According to r²SCAN+rVV10, ZnIn4P4S (R3m) has an E$_{form}$ of -0.44 eV/atom.
At the DFT (r2SCAN) level, La$_2$Mn$_2$Si$_2$N (No. 12) shows an E$_{form}$ of -0.85 eV/atom.
According to DFT (r2SCAN), a neutral oxygen-site vacancy in Sr$_6$HfO$_8$ (No. 225) (O-rich growth conditions) has a defect formation enthalpy ΔH$_f$ of 6.80 eV.
According to a hydrogen-like model (on r²SCAN+rVV10's band mass), Ge on Ga's site in Ga2BiP (I-42d) (remark: a hydrogen-like estimate) has a HSE06 donor charge transition level below the conduction band minimum of 0.00 eV and a HSE06 energy separation between the deepest defect level and the nearest band edge of 0.00 eV.
At the DFT (r2SCAN) level, ErNiGe (No. 62) (remark: 4f moments left out) shows a net magnetic moment μ of 0.00 μ_B/atom.
According to DFT (r2SCAN), the (103) surface of Ho2NiAl8 (P4/mmm) (no spin) has a γ$_{surf}$ of 1.34 J/m².
At the DFT (r2SCAN) level, Pd$_4$B (No. 15) shows a net magnetic moment μ of 0.00 μ_B/atom.
At the DFT (r2SCAN) level, the (321) surface of Ca3Ni4Ge4 (I-43m) (no spin) shows a γ$_{surf}$ of 1.24 J/m².
At the DFT (r2SCAN) level, Ca$_2$HgN$_2$ (No. 139) shows a computed energy band gap of 0.11 eV.
According to r²SCAN+rVV10, C$_4$P$_2$F$_{12}$ (No. 2) has a D$_{calc}$ of 2.42 g cm⁻³, an E$_{compound}$ − E$_{competing}$ phases of 632 meV per atom and an E$_{coh}$ of 4.23 eV/atom.
According to hybrid DFT (HSE06), ilmenite-type ZnSnO$_3$ (No. 148) has a computed direct gap E$_g$^dir of 3.42 eV and a computed band gap with SOC of 3.34 eV. As measured, it has a band gap of 3.7 eV (powder, optical absorption) and an optical gap of 3.7 eV (at an unstated temperature, by optical absorption).
At the hybrid DFT (HSE06) level, Ba$_3$TeO$_6$ (No. 148) shows a computed energy band gap of 5.20 eV.
At the DFT (r2SCAN) level, CuScS$_2$(0 1 1) (No. 62) shows a γ$_{surf}$ of 0.57 J/m².
According to r²SCAN+rVV10, LiAl$_5$ (No. 191) has a mean atomic volume of 18.7 Å³ per atom.
According to DFT (r2SCAN), Lu$_6$WBi$_2$(11-20) (No. 189) has a γ$_{surf}$ of 1.04 J/m².
At the hybrid DFT (HSE06) level, K$_2$(ClO$_4$)Cl (No. 129) shows a computed direct gap E$_g$^dir of 5.85 eV.